| formula | space group | system | observed | theory | remark | result |
|---|---|---|---|---|---|---|
| sinoite (disilicon dinitride oxide) | - | strained +1.2% in shear between [100] and [001] | - | HSE | - | calculated direct band gap 6.615 eV; strain energy 0.345 meV atom⁻¹; shear stress τ 0.773 GPa |
| MgMoN2 | No. 187 | - | - | PET-OMAD-S (machine-learned potential) | - | modulus of rigidity (Hill average) 96.32 GPa; Hill-averaged Young's modulus 252.5 GPa; highest zone-center phonon frequency of the computed cell 755.2 1/cm; ΔE relative to the P63/mmc configuration 466.7 meV atom⁻¹; Voigt-Reuss-Hill Poisson ratio ν_VRH 0.311; polycrystalline longitudinal elastic wave velocity v_l 7.509 km s⁻¹ |
| ZrCo2Sb2 | No. 164 | - | - | DFT-LDA | - | DOS within ~0.2 eV of E_F 0.799 states/eV per atom |
| Zr6ZnBi2 | No. 189 | - | - | HSE | - | lowest zone-center optical phonon frequency (negative if imaginary) 86.36 1/cm |
| YFe4Cu3O12 | No. 204 | parallel spins | - | mBEEF | - | DOS within ~0.4 eV of E_F 0.314 states/eV per atom; DOS spin polarization near E_F -19.43 %; maximum site-projected spin moment 3.174 Bohr magnetons |
| TiNi2Pt | No. 123 | under biaxial strain of +1.5% in the (001) plane | - | rSCAN | - | average electron speed at the Fermi level 2.038 10⁵ m/s |
| Nb3Ru4Ti | I4/mmm | - | - | PET-OMat-S (machine-learned potential) | - | average volume per atom 15.8 Å³/atom |
| HfCoSi | R-3m | on the lattice of VCoSi | - | GGA-PBEsol | - | elastic modulus C33 370.9 GPa; elastic modulus C44 135.5 GPa; Voigt-Reuss-Hill Poisson ratio ν_VRH 0.367; polycrystalline longitudinal elastic wave velocity v_l 6.231 km s⁻¹; transverse wave speed c_T in a polycrystalline solid 2.853 km s⁻¹; Debye temperature from elastic constants 405.3 K |
| In2Ga3AsSb4 | No. 160 | - | - | GGA-PBEsol | - | heat of formation -0.11 eV per atom |
| fcc cobalt metal | - | - | Co (cubic close-packed (fcc), nanocrystalline, Fm-3m): ordered moment 1.8 μB (film, 21.6 nm, for Co, 300 K, SQUID magnetometry) | HSE | - | DOS within ~0.2 eV of E_F 0.455 states/eV per atom; DOS spin polarization near E_F -55.48 %; maximum site-projected spin moment 1.939 Bohr magnetons |
| Ba3O | No. 67 | - | - | GGA-PBEsol | - | average volume per atom 50.8 Å³/atom |
| C14H10N4O4 | No. 2 | pressurized to 1 GPa | - | DSH | - | calculated direct band gap 6.476 eV |
| MoRhCoCu | No. 216 | - | - | r²SCAN | not the ground state | heat of formation 0.09 eV per atom |
| La2Co2PbGe3Si2 | Iba2 | - | - | r²SCAN | - | DOS within ~0.4 eV of E_F 0.363 states/eV per atom; ΔE relative to the C2 configuration -2.974 meV atom⁻¹ |
| Mn2C | No. 58 | - | - | GGA-PBEsol | - | average volume per atom 9.3 Å³/atom |
| La4In5Te13 | No. 55 | - | - | SevenNet-0 (machine-learned potential) | - | average volume per atom 34.3 Å³/atom |
| Mn2CrTe6 | No. 12 | - | - | HSE | - | maximum site-projected spin moment 3.948 Bohr magnetons |
| TaNb2Co8Al | No. 160 | under uniaxial strain of +1% in the [0001] direction | - | GGA-PBEsol | - | average volume per atom 12.0 Å³/atom |
| Co2AgSi4 | R-3m | - | - | PET-OMat-S (machine-learned potential) | - | elastic modulus C44 12.38 GPa; Voigt-Reuss-Hill Poisson ratio ν_VRH 0.374; polycrystalline longitudinal elastic wave velocity v_l 5.382 km s⁻¹; transverse wave speed c_T in a polycrystalline solid 2.417 km s⁻¹; Debye temperature from elastic constants 333.3 K |
| Y6Sb5S | C2/m | - | - | PET-MAD-S 1.6 (machine-learned potential) | - | modulus of rigidity (Hill average) 37.74 GPa; Hill-averaged Young's modulus 93.98 GPa; Voigt-Reuss-Hill Poisson ratio ν_VRH 0.245; polycrystalline longitudinal elastic wave velocity v_l 4.419 km s⁻¹; transverse wave speed c_T in a polycrystalline solid 2.568 km s⁻¹; Debye temperature from elastic constants 278.1 K |
| GaYN2 | No. 164 | - | - | DFT-LDA | - | electron effective mass m* 0.24 m_e |
| Hf2FePtSb2 | No. 122 | under biaxial strain of +1.2% in the (001) plane | - | AK13 | doubtful | electron effective mass m* 3.15 m_e |
| dirubidium uranium hexafluoride | No. 189 | - | Rb2UF6 (Cmcm): volume 17.70 Å³/atom (diffraction) | HISS | - | average volume per atom 16.9 Å³/atom |
| Pt6AgAu | No. 123 | under biaxial strain of +3% in the (001) plane | - | r2SCAN-L | - | DOS within ~0.2 eV of E_F 0.968 states/eV per atom; average in-plane stress (σ_xx + σ_yy)/2 (tensile > 0) 4.209 GPa |
| NbAu2 | No. 191 | under biaxial strain of -4.5% in the (11-20) plane | - | DFT-LDA | - | DOS within ~0.2 eV of E_F 0.326 states/eV per atom |
| 3R-tantalum disulphide | - | under biaxial strain of -1% in the (0001) plane | - | r2SCAN+D3(BJ) | - | ε_zz (z normal to the (0001) plane) 0.234 % |
| PdSe2F2 | P-1 | - | - | r2SCAN+rVV10 | - | calculated direct band gap 0.504 eV |
| C14H18Au2Cl4N2 | No. 12 | under biaxial strain of +1.5% in the (001) plane, other dimensions fixed | - | rVV10 | - | reciprocal of the direction-averaged inverse hole effective mass 1.428 m_e; strain energy 0.549 meV atom⁻¹; average in-plane stress (σ_xx + σ_yy)/2 (tensile > 0) 0.484 GPa |
| InGaSbAs | Pmm2 | - | - | r²SCAN | - | heat of formation -0.28 eV per atom |
| MnIr2Sn | No. 225 | - | - | GGA-PBEsol | - | mean NN distance 2.707 Å; length of lattice vector a 6.252 Å; average distance from the Sn site to its 8 nearest neighbors 2.707 Å |
| MgY2Se4 | Fmm2 | - | - | r²SCAN | doubtful: a label or description may not fit the structure that was computed | calculated E_gap 0.21 eV |
| Pt4S3Se3Te2 | No. 8 | strained +1.8% in shear between [100] and [010] | - | rev-vdW-DF2 | - | DOS within ~0.4 eV of E_F 0.358 states/eV per atom; strain energy 1.036 meV atom⁻¹; shear stress τ 0.893 GPa |